Computed values

[MACE-MPA-0 (machine-learned potential)] KLaSi4 in Pmmm, biaxial ε∥ = +2%, (100) plane: energy relative to the unstrained cell = 3.708 meV/atom, mean in-plane stress, positive in tension = 1.274 GPa
[PW91] MgO (magnesia): calculated band gap = 4.4 eV; vs measured: band gap 7.83 eV (rock salt)